tetragonal ZrNbBi (space group #139) by TM → N(E) within ~0.2 eV of E$_{F}$ 0.568 states/eV per atom
L21 TiFe$_{2}$Sn, +1.8% shear strain between [001] and [110] by DFT (PBEsol) → N(E) within ~0.2 eV of E$_{F}$ 0.261 states/eV per atom, average electron speed at the Fermi level 1.534 10⁵ m/s, total energy per atom referenced to zero strain 1.592 meV atom⁻¹, stress in shear 2.135 GPa
Hf2WGa3 (space group R-3m), on the lattice of Hf2WAl3 by DFT (PBEsol) → N(E) within ~0.2 eV of E$_{F}$ 0.534 states/eV per atom
hexagonal Mo$_{2}$ZnC (space group #187) by DFT (PBEsol) → N(E) within ~0.2 eV of E$_{F}$ 0.416 states/eV per atom, average electron speed at the Fermi level 3.135 10⁵ m/s, Voigt–Reuss–Hill shear modulus 114.4 GPa, Young's modulus E in the Hill approximation 292.1 GPa, c$_{11}$ 369.2 GPa, c$_{12}$ 196.4 GPa
Au (space group Fm-3m), -1.5% uniaxial strain along [001] by OFR2 → N(E) within ~0.2 eV of E$_{F}$ 0.281 states/eV per atom, average electron speed at the Fermi level 13.60 10⁵ m/s, free-carrier plasma energy averaged over all directions 8.976 eV, basal-plane Drude plasma energy ħω_p 8.985 eV, ħω_p,c 8.958 eV, direction-averaged ρλ 8.396 10⁻¹⁶ Ω m²; vs measured: unstrained Au (Fm-3m): plasma energy 8.6 eV (Drude model), plasma energy 9 eV (Drude, interband term separate), plasma energy 9.03 eV (Drude fit by eye to infrared optical constants)
orthorhombic CoMn$_{3}$B$_{2}$ (space group #42) by r2SCAN-L → N(E) within ~0.2 eV of E$_{F}$ 0.886 states/eV per atom, spin polarization near E$_{F}$ 12.89 %, highest spin magnetic moment among all atomic sites 2.460 μ_B
tetragonal BaNi$_{2}$Ga$_{2}$ (space group #139) by vdW-DF2 → N(E) within ~0.2 eV of E$_{F}$ 0.721 states/eV per atom
tetragonal YTiIr$_{2}$ (space group #123) by PBEsol+SOC → N(E) within ~0.2 eV of E$_{F}$ 0.814 states/eV per atom
Ta4Nb3Ti (space group P4/mmm) by vdW-DF3-opt2 → N(E) within ~0.2 eV of E$_{F}$ 1.617 states/eV per atom
tetragonal BaVNiP$_{2}$ (space group #119), +1.6% biaxial strain in the (110) plane, other dimensions held by vdW-DF-cx → N(E) within ~0.2 eV of E$_{F}$ 0.453 states/eV per atom, spin polarization near E$_{F}$ 50.56 %, highest spin magnetic moment among all atomic sites 0.872 μ_B
HfNbSi2C4 (space group P3m1) by rMS-RPBEl → N(E) within ~0.2 eV of E$_{F}$ 0.371 states/eV per atom
trigonal IrAgCu$_{2}$Al$_{4}$ (space group #156) by SOGGA → N(E) within ~0.2 eV of E$_{F}$ 0.233 states/eV per atom
TiBiS2 (space group P-6m2), on the lattice of TiBiSe2 by TM → N(E) within ~0.2 eV of E$_{F}$ 0.429 states/eV per atom, average electron speed at the Fermi level 5.481 10⁵ m/s, spin polarization near E$_{F}$ 11.37 %, highest spin magnetic moment among all atomic sites 0.606 μ_B
Hg4SnS4Te (space group R3m) by revTPSS → N(E) within ~0.2 eV of E$_{F}$ 0.240 states/eV per atom
hexagonal CaRh$_{3}$Ga$_{2}$ (space group #191), on the lattice of LaRh3Ga2 by r2SCAN+SOC (remark: doubtful) → N(E) within ~0.2 eV of E$_{F}$ 0.506 states/eV per atom
AgZnGa6 (space group P4/mmm) by HSE06 hybrid DFT → N(E) within ~0.2 eV of E$_{F}$ 0.295 states/eV per atom
Ta2NbAsSb2 (space group Amm2) by HSE12s → N(E) within ~0.2 eV of E$_{F}$ 0.158 states/eV per atom, Voigt–Reuss–Hill shear modulus 93.31 GPa, Young's modulus E in the Hill approximation 233.8 GPa, Poisson's ratio (Voigt–Reuss–Hill average) 0.253, speed of sound (longitudinal, polycrystalline) 5.079 km s⁻¹, aggregate shear-wave velocity V$_{S}$ 2.921 km s⁻¹
tetragonal Rb$_{2}$PdF$_{5}$ (space group #123), at 7.5 GPa by DFT (PBEsol) → N(E) within ~0.2 eV of E$_{F}$ 0.062 states/eV per atom
WPt5 (space group P-62m), +2% uniaxial strain along [1-100] by r2SCAN+SOC → N(E) within ~0.2 eV of E$_{F}$ 0.986 states/eV per atom, total energy per atom referenced to zero strain 4.598 meV atom⁻¹, uniaxial stress σ (positive in tension) 4.586 GPa
tetragonal SrTaPt (space group #129) by LAK → N(E) within ~0.2 eV of E$_{F}$ 0.816 states/eV per atom
In2Ga3P2Bi3 (space group R3m) by TM → N(E) within ~0.2 eV of E$_{F}$ 0.102 states/eV per atom
tetragonal MoCu$_{4}$Al$_{3}$ (space group #123) by vdW-DF-cx → N(E) within ~0.2 eV of E$_{F}$ 0.550 states/eV per atom
tetragonal Lu$_{2}$PdAg (space group #123), +1% uniaxial strain along [110] by HSE06 hybrid DFT (remark: doubtful) → N(E) within ~0.2 eV of E$_{F}$ 0.511 states/eV per atom, average electron speed at the Fermi level 7.337 10⁵ m/s
cubic NbMo (space group #227) by LAK → N(E) within ~0.2 eV of E$_{F}$ 0.706 states/eV per atom, average electron speed at the Fermi level 6.926 10⁵ m/s
Na2InPb (space group F-43m) by r2SCAN+rVV10 → N(E) within ~0.2 eV of E$_{F}$ 0.593 states/eV per atom, average electron speed at the Fermi level 6.442 10⁵ m/s
orthorhombic Ir$_{2}$RhAl$_{3}$ (space group #65), +2% biaxial strain in the (001) plane, other dimensions held by SCAN+rVV10 → N(E) within ~0.2 eV of E$_{F}$ 0.337 states/eV per atom, total energy per atom referenced to zero strain 18.02 meV atom⁻¹, mean in-plane stress σ$_{∥}$ (positive = tensile) 10.69 GPa
orthorhombic KAs (space group #63) by HSE06 hybrid DFT → N(E) within ~0.2 eV of E$_{F}$ 0.315 states/eV per atom
orthorhombic TiCoNiAl (space group #47) by DFT-LDA → N(E) within ~0.2 eV of E$_{F}$ 0.781 states/eV per atom, average electron speed at the Fermi level 3.383 10⁵ m/s
HfV5 (space group P-3m1) by DFT (PBEsol) → N(E) within ~0.2 eV of E$_{F}$ 1.556 states/eV per atom, Voigt–Reuss–Hill shear modulus 29.02 GPa, Young's modulus E in the Hill approximation 82.22 GPa, c$_{11}$ 199.8 GPa, c$_{12}$ 173.7 GPa, c$_{13}$ 131.0 GPa
hexagonal V$_{4}$SnO$_{2}$Se (space group #187) by LDA+U → N(E) within ~0.2 eV of E$_{F}$ 0.471 states/eV per atom
Ta3Si (space group Pm-3m) by AM05 → N(E) within ~0.2 eV of E$_{F}$ 0.966 states/eV per atom, average electron speed at the Fermi level 3.132 10⁵ m/s
orthorhombic TiFeMo (space group #74) by HSE06 hybrid DFT → N(E) within ~0.2 eV of E$_{F}$ 0.432 states/eV per atom